With revPBE, we obtain for Co7 Ge6 Zr4 (Im3̄m, no. 229) (-0.5% uniaxial deformation along [001]) a cell volume per atom of 14.6 Å³/atom.

Calculations on Au2Bi (Fd-3m) with DFT (PBE) yield a cell volume per atom of 21.9 Å³/atom. Measurements on Au2Bi (Fd-3m) find a volume of 20.87 Å³/atom (diffraction).